DFT results

CoTa2O6 (space group P42/mnm) by DFT (r2SCAN) → volume 11.4 Å³/atom; vs lab value: volume = 11.43 Å³/atom (diffraction)
scheelite-type ZrGeO4 by r2SCAN+rVV10 → elastic constant C33 334 GPa, elastic constant C44 82.3 GPa, elastic constant C66 107 GPa
CuSiO3·H2O (space group R-3) by B3LYP → calculated least direct gap 4.11 eV; vs lab value: band gap = 3.8 eV (rhombohedral dioptase, hexahydrate, powder, 300 K, UV-VIS reflectance)
cubic Laves phase LaAl2 by rVV10 → energy of formation -0.48 eV/atom; vs lab value: formation enthalpy = -0.5217 eV/atom (cubic, 298 K)
rock-salt CdO by AM05 (remark: the same as its TO mode, since it is a metal in this method) → LO phonon at Γ 246 cm⁻¹; vs lab value: zone-centre LO phonon = 65.5 meV
BaLa2In2Se7 (space group Pbam, no. 55) by HSE06+D3 → calculated least direct gap 1.49 eV
CaWO4 (space group I4_1/a, no. 88) by DFT (LDA) → volume 12.2 Å³/atom; vs lab value: volume = 13.02 Å³/atom (298 K, diffraction)
Ca2Ta2O7 (space group C2, no. 5) by RPBE → lattice constant a 12.936 Å, lattice constant b 7.515 Å, lattice constant c 43.350 Å, cell angle β 95.69 degrees
K2PdSe10 (space group Pbam, no. 55) by RPBE (remark: it relaxed far from the starting structure) → volume 40.3 Å³/atom
C40 CrSi2 by RPBE → calculated least direct gap 0.53 eV; vs lab value: smallest direct gap = 0.67 eV (optical absorption)
La2O2Te (space group I4/mmm, no. 139) by vdW-DF-cx → lattice constant a 4.095 Å, lattice constant c 12.919 Å; vs lab value: a = 4.119, c = 13.085 Å (powder X-ray diffraction)
A15 V3Ge by optB86b-vdW → bulk modulus 194 GPa; vs lab value: bulk modulus = 176.7 GPa (A15, 4 K, adiabatic)
MAX-phase V2GeC by DFT (r2SCAN) → isotropic shear modulus 107 GPa, isotropic Young's modulus 271 GPa, isotropic Poisson's ratio 0.263, elastic constant C11 294 GPa, elastic constant C12 126 GPa, elastic constant C13 144 GPa
RbPSe6 (space group Pca2_1, no. 29) by optB86b-vdW → energy of formation -0.34 eV/atom
CeRu2Si2 (space group I4/mmm) by B3LYP → volume 18.1 Å³/atom; vs lab value: volume = 17.15 Å³/atom (diffraction)
orthorhombic EuMnO3 by rev-vdW-DF2 → energy of formation -2.62 eV/atom
spinel Ge3N4 by optB88-vdW → bulk modulus 212 GPa; vs lab value: bulk modulus = 322 GPa (laser ultrasonics)
Pb5Ge3O11 (space group P3) by BLYP → elastic constant C33 50.0 GPa, elastic constant C44 15.0 GPa, elastic constant C66 17.6 GPa; vs lab value: C33 = 93 GPa (298 K, ultrasonic pulse superposition), C44 = 22.4 GPa (298 K, ultrasonic pulse superposition), C66 = 21.3 GPa (298 K, ultrasonic pulse superposition)
anatase TiO2 by revPBE (remark: the highest of several in any direction) → LO phonon at Γ 798 cm⁻¹
orthorhombic SrHfO3 (space group Pnma, no. 62), with r2SCAN cell and atomic positions by DD-RSH-CAM with spin-orbit coupling → calculated least direct gap 7.21 eV; vs lab value: SrHfO3 (Pnma): band gap = 6.1 eV (film, spectroscopic ellipsometry)
CsCl-type MgAg by optB86b-vdW → energy of formation -0.24 eV/atom; vs lab value: formation enthalpy = -37.6 kJ/mol, or -0.195 eV/atom (B2)
CaO by DFT (r2SCAN) (remark: of the electrons alone, at long wavelengths) → refractive index 1.88, birefringence 0.000; vs lab value: refractive index = 1.837 (lime, cubic, at 589 nm)
PbCrO4 (space group P21/c) by AM05 → elastic constant C33 44.7 GPa, elastic constant C44 23.7 GPa, elastic constant C66 16.8 GPa
Cs2AgF4 (space group Cmce, no. 64) by LAK → net moment 0.14 μB/atom; vs lab value: saturation moment per atom = 0.1286 μB (saturation magnetization)